27R-carborundum in #160, ε_[1-100] = +1%, uniaxial; EDIP (force field); average volume per atom 10 Å3/atom; vs experimental value: unstrained SiC (27-layer polytype, R3m): volume 10.34 Å³/atom (diffraction)